thortveitite-type indium digermanate, biaxially strained by +3.6% in the (010) plane | DFT-PBE (remark: doubtful) | directionally averaged hole effective mass (harmonic mean) 0.934 m_e
orthorhombic O5 Ti1 W1 in Amm2, orthorhombic, -1.6% axial strain in the [010] direction | MACE-MPA-0 (machine-learned potential) | ΔE vs. the undeformed cell 2.978 meV per atom | longitudinal stress in uniaxial tension (+) or compression (−) -4.402 GPa
monoclinic Ge1 Pt8 Si7 in Cm, monoclinic | DFT-PBE | volume 15.6 A^3/atom
Bi1 Sb1 Se1 Te2, freestanding sheet | DFT-PBEsol | calculated bandgap energy 0.65 eV
triclinic ScTaO4 (scandium orthotantalate) in P-1, triclinic, +1% axial strain in the [100] direction | DFT-PBEsol | volume 10.9 A^3/atom
trigonal Al1 N2 Sc1 in P3m1, trigonal, biaxially strained by +1.5% in the (0001) plane | DFT (r2SCAN) | volume 12.5 A^3/atom
tetragonal Bi1 Ca2 O6 Ta1 in P4/mmm, tetragonal | RPBE | volume 15.8 A^3/atom
monoclinic Si4 Ta1 W1 in C2/m, monoclinic, biaxially strained by -1.2% in the (010) plane | CHGNet 0.3.0 (machine-learned potential) | volume 14.2 A^3/atom
monoclinic Ge1 Ni2 Pd2 Si3 in Pm, monoclinic, +3% [010]/[100] shear strain | DFT-PBE | density of electronic states g(E) within roughly 0.2 eV on either side of the Fermi level 0.299 states/eV per atom | ΔE vs. the undeformed cell 3.500 meV per atom | shear component of the stress tensor 2.654 GPa
trigonal Ge11 Si1 in P3m1, trigonal | PET-MAD-S 1.6 (machine-learned potential) | formation enthalpy 0.02 eV per atom
cubic BaTiO3 in Pm-3m | WC | calculated minimum direct band gap 1.846 eV; vs measured: band gap = 3.41 eV (thermal gap from high-temperature equilibrium conductivity (above 600 C), conductivity minimum vs PO2)
rhombohedral Ge1 Sb1 Sr1 in R3, rhombohedral | DFT-PBEsol | volume 30.1 A^3/atom
cubic Al1 Ga1 Ta6 in Pm-3, cubic | DFT-PBEsol | formation enthalpy -0.11 eV per atom
monoclinic Bi1 Ge1 Sb1 Te4 in C2/m, monoclinic, (010) biaxial strain, ε∥ = +1%, ε⊥ = 0 | DFT (r2SCAN) | mean NN distance 3.007 angstrom | minimum distance from Ge to its nearest neighbors 2.967 angstrom | maximum first-shell bond length around germanium 3.009 angstrom
rhombohedral Cu3 Fe1 Si4 in R3, rhombohedral | PET-OMat-S (machine-learned potential) | elastic constant C11 133.4 GPa | elastic constant C12 131.5 GPa | elastic constant C13 111.1 GPa | elastic constant C33 178.9 GPa | elastic constant C44 34.77 GPa
cubic Sn1 Ta3 in Pm-3n, cubic | DFT-PBEsol | density of electronic states g(E) within roughly 0.2 eV on either side of the Fermi level 1.123 states/eV per atom
B2 CoAl in Pm-3m | DFT-PBE | bulk modulus B0 179 GPa; vs measured: bulk modulus = 162 GPa
W3S5Se, sheet, +1.5% uniaxial strain along a shortest lattice vector | DFT (r2SCAN) (remark: doubtful) | E_vac − E_VBM 5.62 eV
tetragonal Al2 La3 O9 Ti1 in P4/mmm, tetragonal | DFT (r2SCAN) (remark: doubtful: it includes the strain energy of another functional's geometry) | formation enthalpy -3.61 eV per atom
cubic Ba1 K1 Nb1 O6 Zr1 in F-43m, cubic, (001) biaxial strain, ε∥ = +1.6%, ε⊥ = 0 | SCAN (remark: doubtful) | directionally averaged hole effective mass (harmonic mean) 1.438 m_e
trigonal Al4 S1 Se1 Te2 in P3m1, trigonal | DFT (LDA) | calculated bandgap energy 0.86 eV
rhombohedral Cl1 Cs1 O3 in R3m, rhombohedral, biaxially strained by -1.5% in the (11-20) plane | DFT-PBE | low-frequency dielectric constant 6.2
orthorhombic Cd1 Li2 S4 Sn1 in Pmn21, orthorhombic, biaxially strained by -1.5% in the (010) plane | DFT (r2SCAN) | maximum first-shell bond length around lithium 2.451 angstrom | ε⊥ (normal to the (010) plane) 1.495 %
MgTe in Fm-3m | HSE06@PBE | calculated bandgap energy 1.07 eV; vs measured: MgTe (phase not stated): band gap = 3.49 eV